Calculated properties

We ran rVV10 on SnReS2Se2 (C2/m) (remark: doubtful: it relaxed to a cell whose proportions differ from the given one's by over 8%) and found that its density of states within about 0.2 eV of the Fermi energy is 0.651 states/eV per atom, its spin polarization around the Fermi energy is 30.41 % and its maximum spin magnetic moment on a single atom is 0.910 μB.
When manganese zinc carbide (Mn2ZnC) (R-3m, #166) is calculated with DFT-r2SCAN, the net spin moment is 1.25 Bohr magnetons per atom.
When barium gallium selenide (BaGa2Se4) (Cccm, #66) ((010) in-plane biaxial strain of +0.75%) is calculated with DFT-r2SCAN, the V/N is 29.7 Å3/atom.
We ran MACE-MPA-0 (machine-learned potential) on the Pt-Cu-Al compound PtCuAl (Imma, #74) and found that its G_VRH is 54.24 GPa, its Young's modulus E in the Hill approximation is 147.1 GPa, its Poisson's ratio (Voigt–Reuss–Hill average) is 0.356, its speed of sound (longitudinal, polycrystalline) is 4.578 km s⁻¹, its transverse sound velocity vt of the polycrystalline aggregate is 2.166 km s⁻¹ and its Debye temperature from elastic constants is 303.4 K.
When HgI (I4/mmm) (-3% biaxial strain in the (001) plane, other dimensions held) is calculated with evGW0@r²SCAN, the calculated band gap Eg is 2.69 eV. Experimentally, HgI (I4/mmm) has a band gap of 2.37 eV (at 300 K, by optical absorption, on a single crystal).
When ordered Cd0.2Zn0.8Se (I4/mmm, #139) (lattice parameters set to PbZn4Se5 values) is calculated with DFT-r2SCAN, the density of states within about 0.2 eV of the Fermi energy is 0.305 states/eV per atom.
We ran DFT-PBEsol on plutonium silicide (PuSi2) (Cmmm, #65) and found that its E_f is -0.68 eV/atom.
When mercury tin sulfide (HgSnS2) (Amm2, #38) (lattice parameters set to PbSnS2 values) is calculated with DFT-HSE06, the calculated band gap Eg is 0.00 eV.